With vdW-DF2, we obtain for HfIrSn (F-43m) a volume of 23.1 Å3/atom.
Calculations on Y2C3N6 (#12) ((001)-plane biaxial strain: -4.5%) with LDA yield a volume of 11.2 Å3/atom.
With rSCAN, we obtain for Sn4SeTe3 (P4/mmm) a volume of 31.2 Å3/atom.
Calculations on SnPt (#198) with PET-OMAD-S (machine-learned potential) yield a volume of 19.1 Å3/atom. As measured, SnPt (P63/mmc) has a volume of 19.91 Å³/atom (diffraction).
Calculations on AlTiRu (#107) with r²SCAN yield a volume of 14.7 Å3/atom.
With LDA, we obtain for InGa2AlSb4 (Amm2) a volume of 29.4 Å3/atom.
With r²SCAN+SOC, we obtain for Sc2SnSe4 (C2/m) a volume of 26.6 Å3/atom.
Calculations on MnCa2I6 (#162) with LDA yield a volume of 34.6 Å3/atom.
Calculations on MgV2Ga4 (I4/mmm) with PET-OMAD-S (machine-learned potential) yield a volume of 15.2 Å3/atom.
With CAM-B3LYP, we obtain for CaSnO3 (R-3) (-2% uniaxial strain along [11-20]) a volume of 13.3 Å3/atom. When unstrained CaSnO3 (R-3) is measured, the volume is 13.29 Å³/atom (diffraction).
With PET-OMat-S (machine-learned potential), we obtain for YGaCu2Te4 (P2/m) a volume of 27.4 Å3/atom.
Calculations on CuAuAsO4 (#82) with MACE-MPA-0 (machine-learned potential) yield a volume of 14.2 Å3/atom.
With HISS, we obtain for SbRh3 (Pm-3m) (-1.2% biaxial strain in the (001) plane) a volume of 14.5 Å3/atom.
Calculations on delafossite AlAgO2 (#166) ((0001)-plane biaxial strain: -0.8%) with rVV10 yield a volume of 11.3 Å3/atom. Experiment gives unstrained AlAgO2 (P63/mmc) a volume of 11.09 Å³/atom (diffraction).
Calculations on GaCuPdRu (#47) with PET-OMAD-S (machine-learned potential) yield a volume of 13.1 Å3/atom.
Calculations on ZnSr3O4 (#121) with r²SCAN yield a volume of 16.6 Å3/atom.